DFT results

At the AM05 level, VSnO4 (Cmmm) (+3.6% shear strain between [100] and [001]) shows a theoretical band gap of 0.00 eV. According to PBE+U, triclinic PbFeMoO5 (lead iron molybdenum oxide) (P-1) has a largest spin moment on one atom of 3.710 μB. According to DFT (PBE), hexagonal BaPtSn intermetallic (P-6m2) has an energy of formation of -0.69 eV per atom. At the DFT-LDA level, monoclinic CuVI2H (P2/m) (on the lattice of VCuI2F) shows a net moment of 0.00 μB per atom. At the DFT (PBE) level, hexagonal Fe2SnSi (iron tin silicide) (P-6m2) shows a net moment of 0.61 μB per atom. At the r2SCAN meta-GGA level, spinel MnSc2Se4 (-4.5% uniaxial strain along [001]) shows a largest spin moment on one atom of 4.337 μB. In the lab, unstrained MnSc2Se4 (Fd-3m) shows an ordered moment of 3.57 μB (for Mn, 1.25 K, neutron powder diffraction). According to DFT (PBEsol), rhombohedral Ni4GaAl7 intermetallic (R3m) has a volume of 14.8 Å³ per atom. According to DFT (PBEsol), monoclinic TiPtNi2Si4 (titanium platinum nickel silicide) (Pm) has an energy of formation of -0.51 eV per atom. According to r2SCAN+rVV10, SnGeTe2 (Pmn21) has a theoretical band gap of 0.30 eV. At the DFT (PBE) level, orthorhombic CoAgC2 (cobalt silver carbide) (Amm2) (on the lattice of CoAgB2) shows a mean distance to the nearest neighbour of 1.836 Å and a mean distance from the C site to its 2 nearest neighbours of 1.623 Å. At the vdW-DF-cx level, orthorhombic MoW2C2Si (Amm2) shows a density of states within about 0.2 eV of the Fermi level of 0.428 states/eV per atom. According to PET-OMat-S (machine-learned potential), orthorhombic Fe7Mn intermetallic (Cmmm) (remark: without LO-TO splitting) has a top optical phonon of 310 cm⁻¹. According to DFT (PBE), orthorhombic Zr3SiO8 (Amm2) has a volume of 11.3 Å³ per atom. According to PET-MAD-S 1.6 (machine-learned potential), orthorhombic LaSc2F9 (lanthanum scandium fluoride) (Cmmm) (remark: without LO-TO splitting) has a top optical phonon of 624 cm⁻¹. At the optB88-vdW level, hexagonal NbSiC2 (P63mc) shows a density of states within about 0.2 eV of the Fermi level of 0.426 states/eV per atom. At the rev-vdW-DF2 level, In2NCl (Pmn21) shows a volume of 21.8 Å³ per atom.